Computed values

NpAsTe (space group P4/nmm, No. 129), +3% axial strain in the [001] direction by CHGNet 0.3.0 (machine-learned potential) -> average volume per atom 25.0 Å³ per atom
CuNiSn₈ (space group C222, No. 21) by PBEsol -> average volume per atom 22.7 Å³ per atom
YPdGeSi (space group Cmcm, No. 63), +1% isotropic strain within the (010) plane by r2SCAN -> average volume per atom 18.8 Å³ per atom
RbLiGeF₆ (space group P312, No. 149) by HSE06 -> average volume per atom 15.8 Å³ per atom
GeF4 (space group C2/c) by rev-vdW-DF2 (remark: doubtful: two programs disagree under rev-vdW-DF2) -> average volume per atom 15.0 Å³ per atom [measured: GeF4 (I-43m): volume = 16.50 Å³/atom (diffraction)]
Sn2GeSi (space group R-3m), +1.2% biaxial strain in the (11-20) plane by PBEsol -> average volume per atom 28.2 Å³ per atom
ZrAu2Al (space group P63/mmc) by MACE-MPA-0 (machine-learned potential) -> average volume per atom 18.7 Å³ per atom
Cd₃Hg₂S₃Te₂ (space group I4̄m2, No. 119) by PBEsol -> average volume per atom 28.6 Å³ per atom
Ba₂Ni₄In₃Ga (space group P4̄m2, No. 115) by PET-OMat-S (machine-learned potential) -> average volume per atom 22.2 Å³ per atom
In₂Cu₂Hf₂Se₅S (space group Pm, No. 6), +1.5% axial strain in the [100] direction by MACE-MPA-0 (machine-learned potential) -> average volume per atom 24.7 Å³ per atom
In₃Ga₃PSb₅ (space group Pm, No. 6), +2.4% axial strain in the [001] direction by PET-MAD-S 1.6 (machine-learned potential) -> average volume per atom 30.7 Å³ per atom
HfCoGa₂ (space group Cmcm, No. 63) by HSE06 -> average volume per atom 15.0 Å³ per atom [measured: HfCoGa2 (I4mm): volume = 15.17 Å³/atom (diffraction)]
C40 CrSi2 (space group P6222) by PBEsol -> average volume per atom 11.6 Å³ per atom [measured: volume = 12.02 Å³/atom (diffraction)]
Sc3Y2Ga2N7 (space group R3m) by MACE-MPA-0 (machine-learned potential) -> average volume per atom 11.9 Å³ per atom
GeSe (space group Pm-3m) by r2SCAN -> average volume per atom 20.7 Å³ per atom [measured: GeSe (Pnma): volume = 22.91 Å³/atom (diffraction)]
Cu₂InGa₄ (space group C2/m, No. 12), +3% isotropic strain within the (100) plane by PBEsol -> average volume per atom 17.5 Å³ per atom